Computed values

formula; symmetry; system; method; remark; result; observed
Lu2NbO8Ta; I-4; -; r2SCAN meta-GGA; -; "density 8.765 g/cm³; mean distance to the nearest neighbour 1.946 Å; lattice constant a 5.134 Å; lattice constant c 10.81 Å; mean distance from Nb to its 4 nearest neighbours 1.877 Å; mean distance from Ta to its 4 nearest neighbours 1.879 Å"; -
GeTa; P-6m2; -; DFT-LDA; -; theoretical band gap 0.00 eV; -
AgLa2Si; Pmmm; -; DFT (PBEsol); -; "density of states within about 0.2 eV of the Fermi level 0.793 states/eV per atom; mean Fermi velocity 3.350 10⁵ m/s; shear modulus (Hill average) 22.24 GPa; Young's modulus (Hill average) 59.53 GPa; Drude plasma energy (mean over directions) 3.804 eV; resistivity times mean free path, ρλ (mean over directions) 15.94 10⁻¹⁶ Ω m²"; -
Ba2TiPbO6; Amm2; -; r2SCAN meta-GGA; doubtful; hole mass (harmonic mean over directions) 0.923 m_e; -
SeTa2; P4/nmm; biaxially strained by +1% in the (001) plane; vdW-DF; -; volume 21.0 Å³/atom; unstrained SeTa2 (P4/nmm): volume = 18.67 Å³/atom (diffraction)
YIn3O6; R3; -; HSE06 hybrid DFT; -; theoretical band gap 3.56 eV; -
Cs3TlF4; R3m; -; PBEsol+D3(BJ); -; lowest optical phonon at the zone centre (negative if imaginary) 33.27 cm⁻¹; -
AlZn3; R-3m; biaxially strained by -1.5% in the (0001) plane; r²SCAN-L; -; volume 15.1 Å³/atom; -
CGe2Mo2Sr; P4/mmm; -; BEEF-vdW; -; theoretical band gap 0.00 eV; -
AlAuHf; F-43m; biaxially strained by -0.5% in the (001) plane; r2SCAN meta-GGA; -; volume 20.1 Å³/atom; -
Ag2CaGeS4; I222; +0.75% axial strain in the [100] direction; SevenNet-0 (machine-learned potential); without LO-TO splitting; highest zone-center phonon 349 cm-1; -
Ge4Se4SnTe; R3m; -; r²SCAN+rVV10; -; formation energy -0.19 eV/atom; -
La2LuO6Sc; P-6m2; -; r²SCAN+D3(BJ)-ATM; -; electron effective mass 0.54 m_e; -
S2Se4Sn3; P-3m1; -; HSE06 hybrid DFT; doubtful: it includes the strain energy of another functional's geometry; formation energy -0.38 eV/atom; -
K2LiNaSeTe; I212121; -; r²SCAN+D4; -; "mean electronic relative permittivity 3.794; long-wavelength refractive index (mean over directions) 1.948"; -
AlMn3; Fm-3m; -; r2SCAN meta-GGA; "not the ground state; doubtful; without LO-TO splitting"; highest zone-center phonon 349 cm-1; -